{"formula": "Pt5Se6Te4", "sg": "P3m1", "case": "+2.25% uniaxial strain along [11-20]", "xc": "rVV10", "density of states N(E) averaged over approximately EF ± 0.4 eV [states/eV per atom]": 0.370, "E_strained − E_unstrained [meV/atom]": 3.816, "uniaxial stress (+ tensile, − compressive) [GPa]": 2.344}
{"formula": "GeP", "sg": "R3m", "observed": "GeP (C2/m): volume = 20.75 Å³/atom (90 K, diffraction)", "xc": "r2SCAN+rVV10", "mean atomic volume [Å^3/atom]": 22.0}
{"formula": "monoclinic Sc₃SeS", "sg": "P2/m", "case": "keeping the In₃SeS lattice", "xc": "r2SCAN meta-GGA", "remark": "without LO-TO splitting", "highest Γ-point phonon frequency [cm^-1]": 252}
{"formula": "tetragonal IrCoLuGe₂", "sg": "I4̄m2", "case": "-0.75% (001) biaxial strain", "xc": "DFT-LDA", "density of states N(E) averaged over approximately EF ± 0.2 eV [states/eV per atom]": 0.439}
{"formula": "rhombohedral AlScBi₂O₆", "sg": "R3", "case": "-0.75% (0001) biaxial strain", "xc": "N12-SX", "computed VBM–CBM gap [eV]": 4.32}
{"formula": "rhombohedral Zn₃CaO₄", "sg": "R3̄m", "xc": "r2SCAN meta-GGA", "formation energy [eV per atom]": -1.93}
{"formula": "NbSi4GeC4", "sg": "Cm", "xc": "DFT-LDA", "density of states N(E) averaged over approximately EF ± 0.2 eV [states/eV per atom]": 0.287}
{"formula": "W2S5O", "sg": "C2/m", "xc": "r2SCAN meta-GGA", "average O nearest-neighbor distance [angstrom]": 1.893, "average S nearest-neighbor distance [angstrom]": 2.237}
{"formula": "orthorhombic AuRb₄I₃", "sg": "Cmmm", "case": "P = 2 GPa", "xc": "r2SCAN meta-GGA", "remark": "without LO-TO splitting", "highest Γ-point phonon frequency [cm^-1]": 113}
{"formula": "orthorhombic Ta₂Zn₃O₈", "sg": "Cmce", "xc": "DFT (PBEsol)", "bulk elastic modulus [GPa]": 113}
{"formula": "trigonal PbP", "sg": "P3̄m1", "xc": "DFT-LDA", "mean atomic volume [Å^3/atom]": 23.1}
{"formula": "monoclinic Ru₂NbTi", "sg": "C2/m", "xc": "HSE06 hybrid DFT", "computed VBM–CBM gap [eV]": 0.00}
{"formula": "tetragonal NiMnTiHf", "sg": "P4mm", "xc": "AM05", "formation energy [eV per atom]": -0.35}
{"formula": "rhombohedral rubidium azide", "sg": "R3̄m", "xc": "SCAN0", "computed smallest valence-to-conduction band gap at the same k-point [eV]": 6.424}
{"formula": "tetragonal Hf₂CaSrN₄", "sg": "P4mm", "xc": "HSE06 hybrid DFT", "formation energy [eV per atom]": -1.43}
{"formula": "rhombohedral ZnMg₄S₃Se₂", "sg": "R3m", "xc": "HSEsol", "computed VBM–CBM gap [eV]": 3.20}